Calculated properties

With PBE, we obtain for a sheet of Janus PtSSe [P3m1] (2 layers) (remark: doubtful) an electron affinity of 5.35 eV.
Calculations on zinc-blende Si₀.₅Ge₀.₅(110) surface (11.8 Å film, hydrogen-capped) with PBEsol yield an electron affinity of 3.57 eV.
Calculations on ordered Ga₀.₅Al₀.₅P(112̄0) surface [R3m] (5.8 Å film) with PBE yield an electron affinity of 5.03 eV.
With rev-vdW-DF2, we obtain for the (11-20) surface of wurtzite InSb [P63mc] (6.9 Å film) an electron affinity of 4.40 eV. Measurements on InSb (zincblende, F-43m) find an electron affinity of 4.59 eV (298 K).
Calculations on NNbO(110) surface [I4₁md] (7.0 Å film) with HSE06@PBE yield an electron affinity of 3.81 eV.
With PBEsol, we obtain for the (111) face of diamond (carbon) (14.4 Å film, hydrogen-capped) an electron affinity of 0.76 eV.
Calculations on beta-silicon nitride(0001) surface (7.3 Å film) with r²SCAN yield an electron affinity of 3.78 eV. When Si3N4 (amorphous) is measured, the electron affinity is 2.1 eV.
Calculations on ordered Ge₀.₅Si₀.₅O₂(001) surface [P2₁/c] (9.4 Å film) with HSE06@PBE yield an electron affinity of 4.05 eV.
With LDA, we obtain for the (001) surface of rock-salt PbTe [Fm-3m] (12.9 Å film) an electron affinity of 3.74 eV. When PbTe (Fm-3m) is measured, the electron affinity is 4.6 eV.
Calculations on sphalerite zinc selenide(110) surface (10.0 Å film) with PBEsol yield an electron affinity of 3.88 eV. In experiments on it, the electron affinity is 4.12 eV ((110) face, photoemission ionisation energy minus band gap).
Calculations on a freestanding sheet of ILuPTl [R3m] (3 layers) with rev-vdW-DF2 (remark: doubtful) yield an electron affinity of 4.82 eV.
With HSE06@PBE, we obtain for the (112̄0) face of indium aluminum phosphide InAl₂P₃ [P3m1] (7.9 Å film) an electron affinity of 3.96 eV.